Compound & Symmetry & Method & Remark & Result & expt. \\
\hline
MoO2F & Cmcm & r²SCAN+rVV10 & - & ΔH$_{f}$ -2.26 eV atom⁻¹ & - \\
RbK3S2 & P-4m2 & hybrid DFT (HSE06) & - & calculated direct gap E$_{g}$^dir 3.17 eV; D$_{calc}$ 2.08 g/cm3 & - \\
AuAgF$_{6}$ & P4$_{2}$/mcm, No. 132 & r²SCAN+rVV10 & - & D$_{calc}$ 6.67 g/cm3; E$_{hull}$ (compound itself excluded from the hull) 0 meV per atom; cohesive energy 2.75 eV atom⁻¹ & - \\
In$_{3}$YCl$_{6}$ & P2$_{1}$/c, No. 14 & DD-r²SCANH with spin-orbit coupling & - & minimum direct energy gap less the fundamental gap with the dielectric-dependent hybrid DD-r²SCANH 0.17 eV & - \\
B$_{2}$SeS$_{2}$ & P2$_{1}$/m, No. 11 & r²SCAN+rVV10 & - & cohesive energy 4.63 eV atom⁻¹ & - \\
InZr$_{2}$H & I4/mcm, No. 140 & DFT (r2SCAN) & - & G-modulus 65 GPa; Young's modulus of elasticity 165 GPa & - \\
Sm$_{4}$Ra$_{3}$O$_{9}$ & R32, No. 155 & DFT (r2SCAN) & 4f moments left out & total magnetic moment per atom 0.00 μB per atom & - \\
FeMnSiO$_{4}$ & P2$_{1}$, No. 4 & r²SCAN+U & - & largest atomic magnetic moment 4.20 Bohr magnetons; magnetization 0.00 T; energy by which FM order is favored over the best competing order -25 meV per magnetic atom & - \\
Tm$_{4}$Ba$_{3}$O$_{9}$ & R3, No. 146 & DFT-PBEsol & - & atomic volume 16.0 Å³ per atom & volume = 16.51 Å³/atom (diffraction) \\
CrTaNaH6 & F-43m, No. 216 & DFT-PBE & - & total magnetic moment per atom 0.00 μB per atom & - \\
Sr$_{3}$TeS$_{2}$ & P6$_{3}$/mmc, No. 194 & DFT (r2SCAN) & - & total magnetic moment per atom 0.00 μB per atom & - \\
Pb$_{2}$In$_{4}$AuAg$_{2}$ & I4/mmm, No. 139 & DFT (r2SCAN) & - & D$_{calc}$ 9.31 g/cm3; E$_{hull}$ (compound itself excluded from the hull) 45 meV per atom; DOS at E$_{F}$ 0.41 per eV per atom & - \\
Na2Po & Fm-3m & G0W0 from r²SCAN (with r²SCAN's spin-orbit coupling added) & - & calculated direct QP gap (G₀W₀+SOC) 2.25 eV; calculated G0W0+SOC direct–fundamental gap difference 0.00 eV & - \\
AgEuP & P6$_{3}$/mmc, No. 194 & DFT-PBE & - & calculated energy band gap 0.00 eV & - \\
ordered GeTe$_{0.25}$Se$_{0.75}$ & R$\bar{3}$m, No. 166 & r²SCAN+rVV10 & - & atomic volume 25.0 Å³ per atom & - \\
NbYbSr$_{2}$O$_{6}$ & P2$_{1}$/c, No. 14 & DFT (r2SCAN) & - & ΔH$_{f}$ -3.29 eV atom⁻¹ & - \\